Simulation summary

thiogallate-type cadmium thioaluminate by G0W0 from r2SCAN -> smallest direct energy gap from single-shot GW with r²SCAN orbitals and eigenvalues 4.71 eV, r2SCAN-based G0W0 direct–fundamental gap difference 0.05 eV; vs experimental value: band gap = 3.82 eV (single crystal, 295 K, transmittance and reflectance)
NiGe2O6 (P42/mnm) by r2SCAN+rVV10 -> formation energy from the elements -1.54 eV atom⁻¹
Ni2Mn2Th5N9(110) slab (I4/mmm, tetragonal) by r2SCAN+rVV10 -> work function Φ 3.69 eV
ScB13C (Ima2) by DFT (r2SCAN) -> atomic volume 7.6 Å³/atom